compound  space group  system  theory  remark  result  observed
ordered In0.5Al0.5Se  Cc, no. 9  (010) slab, 13.0 Å thick film  LDA  doubtful: it includes the strain energy of another functional's geometry  E_surf 0.39 J m⁻²  -
In2PbF4  -  sheet  HSE06  -  E_vac − E_CBM 2.20 eV  -
Co2WGe2  Fmmm  -  PBEsol  -  K0 215 GPa  -
ordered Cd0.4Zn0.6Se  I-4m2, no. 119  (100) slab, 6.1 Å thick film  HSE06  -  mean nearest-neighbour (NN) spacing 2.484 Å; distance between the top and bottom atomic planes of the slab 4.620 Å; shortest interatomic distance 2.417 Å  -
Zr2WMoS8  Pmm2  P substituting for S (next to 2 Mo and 1 Zr), 1 in 16  PET-MAD-S 1.6 (machine-learned potential)  doubtful: it includes the strain energy of another functional's geometry  substitution energy E_sub 1.71 eV  -
TaRhCu2Ni2  Imm2, no. 44  -  r²SCAN  -  average distance from Cu to its 6 nearest neighbors 2.346 Å  -
GaAl4P4As  Imm2  (100) surface, 3.9 Å film  HSE06  -  E_vac − E_CBM 3.46 eV  -
HgZn4Se2Te3  R3m, no. 160  -  HSE06  -  average volume per atom 27.8 Å³ per atom  -
YScRhNi  F-43m, no. 216  zirconium incorporated on the scandium sublattice (ZrSc), on 1 of 8 sublattice sites  HSE12s  -  electronic density of states near the Fermi level (within about 0.4 eV) 0.510 states/eV per atom  -
D022 tantalum trialuminide  I4/mmm, no. 139  -  r²SCAN  -  a-axis length 3.834 Å; c lattice constant 8.500 Å; ρ_calc 6.960 g/cm³; mean nearest-neighbour (NN) spacing 2.711 Å; average distance from Ta to its 12 nearest neighbors 2.812 Å  a = 3.841, c = 8.54 Å (293 K, diffraction), density = 7.02 g/cm³ (298 K)
Ca3Ni2Ga4  C2/m, no. 12  (010) slab, 8.6 Å thick film  PET-OMat-S (machine-learned potential)  -  E_surf 0.85 J m⁻²  -
MgTaRu2  Fm-3m, no. 225  hafnium incorporated on the tantalum sublattice (HfTa), 25% Hf doping  LDA+SOC  doubtful: differences from other cells or methods may come from unequal k-meshes, smearings or other settings  electronic density of states near the Fermi level (within about 0.4 eV) 0.766 states/eV per atom  -
Pt8Ge  I4/mmm, no. 139  (100) slab, 8.3 Å thick film  SCAN+rVV10  -  workfunction 5.32 eV  -
TiTa5C3  R3  Zr substituting for Ta (site 2 of 3), 1 in 20  PBEsol  -  electronic density of states near the Fermi level (within about 0.4 eV) 0.541 states/eV per atom  -
Magnéli phase Ti6O11  -  -  HSE06  doubtful: it includes the strain energy of another functional's geometry  formation energy from the elements -3.16 eV atom⁻¹  formation enthalpy = -5248.1 kJ/mol (298 K)
TaPd2Cu  I4/mmm, no. 139  (100) slab, 5.8 Å thick film  r²SCAN  -  mean nearest-neighbour (NN) spacing 2.665 Å; distance between the top and bottom atomic planes of the slab 3.876 Å; shortest interatomic distance 2.654 Å  -